[LDA] Janus SSeSn, freestanding sheet, layer number N = 1 (remark: doubtful): electron affinity = 5.93 eV
[PBE+D3(BJ)] antimony selenoiodide (No. 62), tellurium replacing iodine (TeI), 1-in-8 replacement: lattice constant a = 8.611 Å, lattice constant b = 4.108 Å, lattice constant c = 10.33 Å, mean distance from the doped site to its 2 nearest neighbours = 3.020 Å, change in volume per atom = -0.955 %
[PBE] NiAs-type RhBi (P63/mmc): lattice constant a = 4.174 Å, lattice constant c = 5.719 Å, density = 12.00 g/cm³, mean distance to the nearest neighbour = 2.802 Å, shortest distance between two atoms = 2.802 Å; vs lab value: a = 4.092, c = 5.667 Å (295 K, powder X-ray diffraction), density 12.5 g/cm³ (X-ray)
[PBEsol] Co2Rh (No. 71), (010) facet, 5.4-Å-thick slab: work function = 4.77 eV
[PBEsol] B8HfMoZr2 (No. 47), tantalum replacing zirconium (TaZr) (site 2 of 2), 12.5% Ta doping: lattice constant a = 3.123 Å, lattice constant b = 5.389 Å, lattice constant c = 6.786 Å, mean distance from the doped site to its 12 nearest neighbours = 2.492 Å, change in volume per atom = -0.724 %
[PBE] ZrRuP (Pnma), (001) surface, 14.6 Å film: calculated band gap = 0.00 eV; vs lab value: bulk ZrRuP (C37, Pnma): band gap 0 eV (a metal, no gap)
[PBEsol] PdAs2 (Pa-3), (001) surface, 12.2 Å film: work function = 5.02 eV
[PBE] AlInO3 (No. 160), neutral indium monovacancy (VIn), 35-atom supercell: mean outward shift of the defect site's first shell of neighbours = 0.244 Å, largest shift of a host atom = 0.302 Å
[HSE06@PBE] rutile magnesium fluoride, (100) facet, 6.9-Å-thick slab: ionization energy = 11.31 eV
[RPBE] Al4CuPt (No. 97), silver replacing platinum (AgPt), 1-in-4 replacement (remark: doubtful: it includes the strain energy of another functional's geometry): substitution energy = 2.44 eV
[WC] CuZn (R-3m): density of states within about 0.4 eV of the Fermi level = 0.248 states/eV per atom
[PBEsol] Ge2TaTi (No. 38), (010) facet, 7.5-Å-thick slab: surface energy = 1.85 J/m²
[GFN1-xTB (tight binding)] Al2As2Ga2PSb (No. 8): volume = 23.5 Å³ per atom
[PBE0@PBE] MgCdI4 (C2/m), sheet, 2 layers: calculated smallest direct gap = 4.202 eV
[PBE+D3(BJ)] GaInS2 (No. 187): calculated widest gap near the Fermi level = 0.983 eV, calculated gap between filled and empty levels = 0.983 eV
[rev-vdW-DF2] Cl6FeTi (No. 146), freestanding sheet, layer number N = 1: work function = 5.97 eV